Calculated properties

formula	space group	case	method	remark	result	observed
rhombohedral MoCo2Si3	R3m, No. 160	(11-20) slab, 9.5 Å film	vdW-DF3-opt2	-	workfunction 4.91 eV	-
WRu2	I41/amd	-	MACE-MPA-0 (machine-learned potential)	-	formation energy per atom 0.00 eV atom⁻¹	-
tetragonal AlZn2AgSe4	I-42m, No. 121	(100) slab, 11.5 Å film	GGA-PBEsol	-	ionization potential 5.77 eV	-
cubic Np4S3O	Pm-3m, No. 221	-	SevenNet-l3i5 (machine-learned potential)	-	Hill shear modulus 39.50 GPa; Young's modulus (Voigt–Reuss–Hill average) 104.1 GPa; highest phonon frequency at q = 0 for the cell used in the calculation 278.1 cm^-1; Poisson's ratio (Hill) 0.317; polycrystalline longitudinal elastic wave velocity vl 3.651 km/s; polycrystalline shear wave velocity 1.889 km/s	-
Ba2Pb2Hf3ZrO12	P-4m2	-	LDA	doubtful: it includes the strain energy of another functional's geometry	formation energy per atom -3.28 eV atom⁻¹	-
rhombohedral Al4NiRh2Ir	R-3m, No. 166	(10-10) slab, 4.8 Å film	r2SCAN+rVV10	doubtful: it includes the strain energy of another functional's geometry	γ_surf 2.45 J/m^2	-
tetragonal In2AuSc3	P4/mmm, No. 123	Ga incorporated on the In sublattice, 1 in 8	HSE06	-	electronic DOS in a window of about ±0.4 eV centered on the Fermi energy 0.526 states/eV per atom	-
GaMo2C MAX phase	-	Si incorporated on the Ga sublattice, 1 in 8	HSE06	doubtful: it includes the strain energy of another functional's geometry	substitution energy E_sub 0.05 eV	-
tetragonal PdRh4La6	I-42m, No. 121	Zn incorporated on the Pd sublattice, 1 in 4	r²SCAN	doubtful: the cells may differ in a second way, such as a distortion that only some of them made, so their differences needn't come from the stated change	unit cell dimension a 5.758 Å; c 17.10 Å; ⟨dNN⟩ (dopant site, 8-fold coordination) 2.874 Å; ΔV_atom/V_atom 0.610 %	-
tetragonal ZnHgSTe	P-4m2, No. 115	-	GGA-PBEsol	-	theoretical largest energy gap near the Fermi level 0.246 eV	-
tetragonal Sr2Ba2P2O	I4/mmm, No. 139	(100) slab, 4.8 Å film	SG4	-	theoretical energy band gap 0.85 eV	-
tetragonal YLa4Se5	I4/mmm, No. 139	(110) slab, 11.9 Å film	r2SCAN+rVV10	-	electronic DOS in a window of about ±0.2 eV centered on the Fermi energy 0.624 states/eV per atom	-
BaMgAu2Zn2	P-3m1	-	PET-OMAD-S (machine-learned potential)	-	volume per atom 21.9 Å^3/atom	-
tetragonal In4AgAu	P4/mmm, No. 123	(101) slab, 15.1 Å film	PET-MAD-S 1.6 (machine-learned potential)	-	γ_surf 0.62 J/m^2	-
Sr3Pd3Si	P-1	neutral Pd vacancy (next to 3 Si), 28-atom cell	vdW-DF3-opt1	-	electronic DOS in a window of about ±0.4 eV centered on the Fermi energy 0.508 states/eV per atom	-
triclinic ordered Sn0.0625Ge0.6875Si0.25	P1, No. 1	neutral Si vacancy (site 2 of 4), 32-atom cell	GFN1-xTB (tight binding)	-	electronic DOS in a window of about ±0.4 eV centered on the Fermi energy 0.259 states/eV per atom	-
tetragonal HfMnAs2O8	I-4m2, No. 119	Cl incorporated on the O sublattice (2-fold site), 1 in 24	mBEEF	not the ground state	theoretical HOMO-LUMO gap 0.802 eV	-
orthorhombic PtSiS	Pca2_1, No. 29	(100) slab, 8.6 Å film	WC	doubtful: it includes the strain energy of another functional's geometry	γ_surf 1.50 J/m^2	-
rhombohedral GaNb4C2	R-3m, No. 166	neutral Nb vacancy (site 2 of 2), 28-atom cell	GGA-PBEsol	-	electronic DOS in a window of about ±0.4 eV centered on the Fermi energy 0.464 states/eV per atom	-
monoclinic ZnHgBe2Se4	Cm, No. 8	(010) slab, 7.7 Å film	HSE06	-	conduction band minimum below the vacuum level 3.55 eV	-
tetragonal ZnLaSi	I-4m2, No. 119	neutral Zn vacancy, 30-atom cell, from the pure elements	r²SCAN	-	formation enthalpy 1.37 eV	-
Sr2Pd4PAs3	P-4m2	neutral Pd-on-As antisite (4-fold site), 40-atom cell, from the pure elements	GGA-PBEsol	-	formation enthalpy 1.27 eV	-
monoclinic Sn2SiTe2SeS	Cm, No. 8	-	HLE17	-	hole effective mass (harmonic mean over directions) 0.265 m_e	-
orthorhombic Co2RhRb2S4	Fmmm, No. 69	-	LDA	-	largest local spin magnetic moment μ_spin 1.026 Bohr magnetons	-
tetragonal InAg2Zr	P4mm, No. 99	(110) slab, 4.5 Å film	r2SCAN+D3(BJ)-ATM	-	γ_surf 1.29 J/m^2	-
tetragonal Zn2RuHf3	P4/mmm, No. 123	(110) slab, 6.9 Å film	HSE06	doubtful: it includes the strain energy of another functional's geometry	γ_surf 1.98 J/m^2	-
MnS2	-	neutral S vacancy in a sheet, 36-atom cell	HSE06	-	theoretical largest energy gap near the Fermi level 0.520 eV; theoretical HOMO-LUMO gap 0.000 eV; total spin magnetic moment of the cell 38 Bohr magnetons; largest local spin magnetic moment μ_spin 3.781 Bohr magnetons	-
rhombohedral CuGeAsS	R3m, No. 160	Si incorporated on the Ge sublattice, 1 in 13	GGA-PBEsol	-	substitution energy E_sub -0.33 eV	-
tetragonal InPt4P	P4/mmm, No. 123	neutral In vacancy, 24-atom cell, from the pure elements	GGA-PBEsol	-	formation enthalpy 3.78 eV	-
tetragonal ThNCl	P4/nmm, No. 129	Se incorporated on the Cl sublattice, 1 in 16	GGA-PBEsol	doubtful: the moment doesn't fit the electron count, so bands are partly filled on this k-mesh	theoretical largest energy gap near the Fermi level 2.128 eV; theoretical HOMO-LUMO gap 0.000 eV	undoped ThNCl (P4/nmm): band gap = 3.79 eV (UV-vis diffuse reflectance)
hexagonal GaAuTi4C2	P-6m2, No. 187	(11-20) slab, 7.6 Å film	r2SCAN+SOC	-	electronic DOS in a window of about ±0.2 eV centered on the Fermi energy 0.636 states/eV per atom	-
trigonal FeNaCs2H6	P-3m1, No. 164	(11-20) slab, 6.2 Å film	HSE06	doubtful	theoretical energy band gap 2.31 eV	-